Mo6PbS8 (R-3): calculated and measured properties

Lattice constant c. Calculations give 11.45 Å with DFT (PBEsol) and 11.56 Å with DFT (PBE). Measurements give 11.43 Å (rhombohedral, hexagonal axes) and 11.442 Å (diffraction).

Lattice constant a. Calculations give 9.295 Å with DFT (PBE) and 9.087 Å with DFT (PBEsol). Measurements give 9.2 Å (rhombohedral, hexagonal axes).

Density. Calculations give 6.325 g/cm³ with DFT (PBEsol), 5.99 g/cm³ with r2SCAN meta-GGA and 5.98 g/cm³ with DFT (PBE). Measurements give 6.18 g/cm³ (Chevrel).

Volume. Calculations give 19.82 Å³/atom with GFN1-xTB (tight binding), 19.23 Å³/atom with DFT (PBE), 17.87 Å³/atom with DFT-LDA, 19.2 Å³/atom with r2SCAN meta-GGA, 18.19 Å³/atom with DFT (PBEsol), 19.22 Å³/atom with SevenNet-0 (machine-learned potential) and 19.26 Å³/atom with PET-OMat-S (machine-learned potential). In the lab it is 18.63 Å³/atom (diffraction).